Computed values

| Formula | Symmetry | System | Method | Remark | Computed energy gap [eV] | lab value |
|---|---|---|---|---|---|---|
| Hg2Zn5S6Te | R3m | +2% biaxial strain in the (0001) plane, other dimensions held | GGA-PBEsol | - | 0.00 | - |
| baddeleyite-type titanium dioxide | - | - | GLLB-SC | - | 4.20 | TiO2 (phase not stated): band gap = 3.03 eV (0 K, direct) |
| hafnium zirconium oxide HfZr3O8 | I-42m | 12 GPa | HSE06@PBE | - | 6.12 | - |
| barium tin titanium oxide Ba2SnTiO6 | Amm2 | under biaxial strain of +1% in the (001) plane | HSE | - | 3.57 | - |
| scandium copper indium oxide ScCu2InO4 | P-3m1 | under biaxial strain of -1.5% in the (0001) plane | r²SCAN | - | 1.07 | - |
| R8 silicon | R-3 | - | HSE03 | doubtful: so small a gap may close between the k-points | 0.08 | Si (cubic, Fd-3m): band gap = 1.11 eV |
| Li4TiCO6 | C2 | under biaxial strain of -3% in the (001) plane | GGA-PBEsol | - | 4.35 | - |
| InBiSTe2 | - | isolated sheet | HSEsol | - | 1.01 | - |
| wurtzite BeTe | P63mc | +1.5% biaxial strain in the (0001) plane | HSEsol | - | 2.88 | unstrained BeTe (F-43m): band gap = 2.8 eV (indirect) |
| tetragonal PbTiO3 | P4mm | +1% biaxial strain in the (001) plane | SCAN | doubtful: it relaxed to a cell whose proportions differ from the given one's by over 8% | 2.14 | - |
| yttrium indium aluminum nitride Y6InAlN8 | C2/m | uniaxially strained by -0.75% along [100] | GGA-PBEsol | - | 0.62 | - |
| Cd3STe2 | I-4m2 | +2% biaxial strain parallel to (100), zero out-of-plane strain | HSE | - | 1.19 | - |
| indium gallium telluride InGa3Te4 | P3m1 | - | rev-vdW-DF2 | - | 0.16 | - |
| aluminum tin oxide Al2Sn2O7 | C2/m | - | mBJ | - | 3.67 | - |
| calcium cadmium oxide CaCdO2 | Pmma | lattice fixed to that of CaPbO2 | SCAN | - | 0.38 | unstrained Cd0.5Ca0.5O (alloy, Fm-3m): optical gap = 2.83 eV |
| h-boron nitride | - | - | GW (G0W0@LDA) | - | 4.93 | band gap = 5.97 eV (h-BN, approximate) |
| strontium tin bromide SrSnBr4 | P4/nmm | 2 GPa | PBE0@PBE | - | 3.95 | - |
| Sr2HfSnO6 | P4/m | +2% biaxial strain in the (001) plane, other dimensions held | HSE06@PBE | - | 4.90 | - |
| tungsten cadmium tin selenide W6CdSnSe6 | P-6 | - | LAK | - | 0.00 | - |
| SrMn2BiO6 | I4mm | spins alternating (101) planes | DFT-LDA | - | 0.00 | - |
| copper indium gallium sulfide Cu2InGaS4 | I-4 | - | rSCAN | - | 0.62 | - |
| BaSrMgWO6 | F-43m | - | DFT-LDA | - | 2.75 | - |
| lutetium mercury aluminum carbide LuHgAlC2 | P-4m2 | - | HSE06@PBE | - | 0.74 | - |
| indium aluminum gallium sulfide InAl2GaS6 | R3 | under biaxial strain of +3.6% in the (11-20) plane | HSE06@PBE | - | 2.33 | - |
| yttrium gallium nitride YGaN2 | R-3m | - | r²SCAN | - | 2.06 | - |
| Cs-K compound CsK | Pm-3m | - | GGA-PBEsol | - | 0.00 | - |
| CeRhCd2In3 | P-4m2 | +3% biaxial strain in the (100) plane | GGA-PBE | - | 0.00 | - |
| tungsten molybdenum selenide W3MoSe8 | Pmm2 | - | DFT-LDA | - | 0.76 | - |
| Sn4SeTe3 | P4/mmm | on the lattice of Pb4SeTe3 | GGA-PBEsol | - | 0.00 | - |
| hafnium tin oxide HfSn3O8 | Pmmm | +0.75% shear deformation between [100] and [001] | rev-vdW-DF2 | - | 1.35 | - |
| tungsten molybdenum oxide WMoO4 | P-6m2 | uniaxial ε_[1-100] = +1%, ε_⊥ = 0 | GW (G0W0@PBEsol) | - | 1.14 | - |
| VAsI | - | isolated sheet | GGA-PBE | - | 0.00 | - |